{"formula": "TiIrNi2Si4", "sg": "Pm", "xc": "DFT (PBEsol)", "density [g/cm³]": 7.679, "mean distance to the nearest neighbour [Å]": 2.380, "lattice constant a [Å]": 5.060, "lattice constant b [Å]": 3.746, "lattice constant c [Å]": 5.846, "β of the conventional cell [°]": 113.5}
{"formula": "monoclinic SnSiO4", "sg": "P21", "case": "[100] axis strained uniaxially by +1.2%", "xc": "DFT (r2SCAN)", "mean electron mass [electron masses]": 0.54}
{"formula": "orthorhombic Ti3ZrSi8", "sg": "C222", "case": "(001) in-plane biaxial strain of +1.5%", "xc": "DFT (PBE)", "longest distance from Ti to its first shell of neighbours [Å]": 2.900, "strain normal to the (001) plane [%]": -0.489}
{"formula": "orthorhombic W4Ti3", "sg": "Fmmm", "case": "[001] axis strained uniaxially by -0.8%", "xc": "DFT (PBE)", "longest distance from Ti to its first shell of neighbours [Å]": 3.353, "mean transverse strain [%]": 0.259}
{"formula": "orthorhombic Cd2Sn2SeTe3", "sg": "Pmm2", "xc": "DFT (r2SCAN)", "density of states within about 0.2 eV of the Fermi level [states/eV per atom]": 0.170}
{"formula": "wurtzite InN", "sg": "P63mc", "case": "+1.5% uniaxial strain along [0001]", "xc": "DFT (PBE)", "volume [Å³ per atom]": 16.2, "measured": "unstrained InN (P63mc): volume 15.39 Å³/atom (diffraction)"}
{"formula": "wurtzite SiC", "case": "at a pressure of 10 GPa", "xc": "DFT (PBEsol)", "theoretical smallest direct gap [eV]": 3.926, "measured": "SiC (cubic, F-43m) at ambient pressure: smallest direct gap 6.0 eV (300 K)"}
{"formula": "BaTeO4", "sg": "F-43m", "xc": "DFT (PBE)", "remark": "doubtful", "hole mass (harmonic mean over directions) [m_e]": 2.135}
{"formula": "FeMnB8", "sg": "P2/m", "xc": "DFT (PBEsol)", "density of states within about 0.2 eV of the Fermi level [states/eV per atom]": 0.195, "spin polarisation near the Fermi level [%]": -8.52, "largest spin moment on one atom [μB]": 0.520}
{"formula": "orthorhombic Bi6Fe2MnDy18", "sg": "Amm2", "xc": "DFT (PBE)", "energy of formation [eV per atom]": -0.42}
{"formula": "tetragonal PdFe2Ru", "sg": "P4/mmm", "xc": "MACE-MPA-0 (machine-learned potential)", "remark": "not the ground state", "volume [Å³ per atom]": 13.7}
{"formula": "Mn3Co2Ni", "sg": "Cmmm", "xc": "DFT (PBEsol)", "density of states within about 0.2 eV of the Fermi level [states/eV per atom]": 0.794, "spin polarisation near the Fermi level [%]": 60.72, "largest spin moment on one atom [μB]": 3.108}
{"formula": "orthorhombic AlB2N3", "sg": "Imm2", "xc": "mBJ", "hole mass (harmonic mean over directions) [m_e]": 0.805}
{"formula": "fcc Co", "case": "[110] axis strained uniaxially by -1.5%", "xc": "optB88-vdW", "density of states within about 0.2 eV of the Fermi level [states/eV per atom]": 1.142, "mean Fermi velocity [10⁵ m/s]": 3.711, "spin polarisation near the Fermi level [%]": -72.42, "largest spin moment on one atom [μB]": 1.589, "measured": "Co (cubic close-packed (fcc), nanocrystalline, Fm-3m): ordered moment 1.8 μB (film, 21.6 nm, for Co, 300 K, SQUID magnetometry)"}
{"formula": "hexagonal Nb5TaC6", "sg": "P-6", "case": "(0001) in-plane biaxial strain of +2%", "xc": "DFT (PBEsol)", "theoretical band gap [eV]": 0.00}
{"formula": "monoclinic ScLa5O9", "sg": "Cm", "xc": "DFT (r2SCAN)", "volume [Å³ per atom]": 16.0}